Calculated properties

At the Tersoff (force field) level, wurtzite Si<sub>0.5</sub>Ge<sub>0.5</sub> ([11-20] axis strained uniaxially by -3%) shows a softest optical mode frequency at q = 0 (negative if unstable) of 126.5 1/cm. At the PBEsol level, Ti2CN in P-3m1 (+2.25% uniaxial strain along [0001]) shows a density of states within about 0.2 eV of the Fermi energy of 0.410 states/eV per atom and a mean carrier speed at the Fermi energy of 3.768 10⁵ m/s. According to r2SCAN, Se3MoO12 in P4 has a theoretical band-gap energy of 0.28 eV. According to GFN1-xTB (tight binding), ordered Ge<sub>0.375</sub>Si<sub>0.625</sub> in P3m1 (-1% (0001) biaxial strain) has a softest optical mode frequency at q = 0 (negative if unstable) of 53.09 1/cm. According to r2SCAN, full-Heusler Co<sub>2</sub>FeSi has a magnetic moment of 1.50 μB/atom. In experiments on Co2FeSi (Fm-3m), the saturation moment per atom is 1.492 μB (L2_1 Heusler, 5 K, SQUID magnetometry). At the PET-OMAD-S+D3(BJ) (machine-learned potential) level, ZrPCl in P3m1 (+2.4% (0001) biaxial strain) shows a softest optical mode frequency at q = 0 (negative if unstable) of 139.9 1/cm. According to PBEsol, Mn<sub>3</sub>Co in P4/mmm (remark: doubtful) has a density of states within about 0.2 eV of the Fermi energy of 1.092 states/eV per atom, a mean carrier speed at the Fermi energy of 2.130 10⁵ m/s, a spin polarization near the Fermi level of 70.73 % and a highest spin magnetic moment among all atomic sites of 2.562 μB. At the PBEsol level, ZrWN2 in P-3m1 (remark: doubtful) shows a mean carrier speed at the Fermi energy of 3.605 10⁵ m/s. At the r2SCAN level, LaAgSb<sub>2</sub> in P4/nmm (under biaxial strain of +2.4% in the (100) plane, other dimensions fixed) shows a theoretical band-gap energy of 0.00 eV. When unstrained LaAgSb2 (P4/nmm) is measured, the band gap is 0 eV (a metal, no gap). According to WC, W4S3Se5 in P3m1 (P3m1 order with 10% unlike pairs) (remark: doubtful: it includes the strain energy of another functional's geometry) has a total energy with respect to the P3m1 configuration with 30% unlike-atom pairs of 3.270 meV/atom. According to PET-OMat-S (machine-learned potential), AuNi<sub>6</sub>Al in P4/mmm (remark: without LO-TO splitting) has a highest optical phonon frequency at Γ of 328 1/cm. At the PBEsol level, AlVSe4 in I-4 shows a theoretical E<sub>g</sub> (direct) of 0.754 eV.